Compound	Symmetry	System	Functional	Remark	Result	lab value
Ag6Al	C2/m	Pt_Ag defect (next to 11 Ag and 1 Al), 1 in 24	r2SCAN	-	substitutional energy -0.45 eV	-
PbCd2Sn2Te5	Cm	-	r2SCAN	-	average distance from Sn to its 6 nearest neighbors 3.163 angstrom; average distance from Cd to its 6 nearest neighbors 3.099 angstrom	-
CuInTe2	R3m	Cu_In^{0} defect, 28-atom cell, from the pure elements	r2SCAN	-	defect formation enthalpy ΔHf 0.51 eV	-
Y2AlCo2Ir	C2/m	-	LDA	doubtful: it includes the strain energy of another functional's geometry	enthalpy of mixing ΔH_mix from the R-3m end members Y2AlCo3 and Y2AlIr3 -21.73 meV per atom	-
Mn4CuAl5	P4/mmm	-	MACE-MPA-0 (machine-learned potential)	-	volume per atom 13.3 A^3/atom	-
Rb2SrCdAs2	P-4m2	Ga substituting for Cd, 1 in 4	PBEsol	-	substitutional energy 0.60 eV	-
VPd(001) surface	P4/nmm	11.9 Å film	HISS	-	theoretical band-gap energy 0.00 eV	-
MnPt5P	P4/mmm	Ag_Pt defect (11-fold site), 1 in 20	PBEsol	-	average DOS within approximately ±0.4 eV of the Fermi level 0.402 states/eV per atom; degree of spin polarisation around EF 35.43 %; largest single-site spin moment (m_max) 3.973 Bohr magnetons	-
MgCdSTe(11-20) surface	R3m	4.3 Å film	AM05	-	theoretical band-gap energy 2.89 eV	-
GaAl2N3	C2/m	neutral N vacancy (site 1 of 4), 48-atom cell	r2SCAN+D4	-	net spin magnetic moment per cell 1 Bohr magnetons; largest single-site spin moment (m_max) 0.122 Bohr magnetons	-
V3Co2Ga2	R-3m	-	PBEsol+DMFT	-	largest long-lived d-shell local moment in the paramagnetic state 0.453 Bohr magnetons; largest instantaneous d-shell magnetic moment 1.889 Bohr magnetons	-
Mo2CoNi(100) surface	I4/mmm	3.7 Å film	SCAN+rVV10	-	theoretical band-gap energy 0.00 eV	-
Pt2B	Pnnm	(010) surface, 8.4 Å film	PET-OMat-S (machine-learned potential)	-	E_surf 1.76 J m-2	-
ZnMoO4	P2/c	-	WC	-	theoretical widest band gap in the vicinity of the Fermi level 2.267 eV; theoretical energy gap between occupied and unoccupied states 2.267 eV	optical gap 3.17 eV (at an unstated temperature, by optical absorption, on a powder of microcrystals)
MnFe6Pt3Ni4	P4mm	-	PET-OMat-S (machine-learned potential)	-	incompressibility 175 GPa	-
RuCoAl	F-43m	-	PBEsol	-	average DOS within approximately ±0.4 eV of the Fermi level 0.963 states/eV per atom; degree of spin polarisation around EF 2.70 %; largest single-site spin moment (m_max) 1.562 Bohr magnetons	-